K3TaNb2O9 (P4/mmm) was studied in PBEsol, where its mean atomic volume equals 12.7 A^3/atom.

niobia (Pmmn, no. 59) was studied in PBE+D3(BJ), where its mean atomic volume equals 14.1 A^3/atom. When Nb2O5 (C2/c) is measured, the volume is 11.91 Å³/atom (diffraction).

Within PBE, Ti2RuAl3 (I-4m2, no. 119) (+2.4% biaxial strain in the (001) plane) is found to have a mean atomic volume of 16.2 A^3/atom.

Within PBEsol, Mg2SSe (P3m1, no. 156) (+1% uniaxial strain along [0001]) is found to have a mean atomic volume of 24.4 A^3/atom.

Within PBE, SnSiC2 (P6_3mc, no. 186) is found to have a mean atomic volume of 13.4 A^3/atom.

GaAl2PAs2 (I-4m2) (+3% biaxial strain in the (001) plane) was studied in PBE+D3, where its mean atomic volume equals 23.0 A^3/atom.

Within r2SCAN, TiMoCSi (R3m) is found to have a mean atomic volume of 13.1 A^3/atom.

La3Ga2Al2Cl (Cm) was studied in PBEsol, where its mean atomic volume equals 23.6 A^3/atom.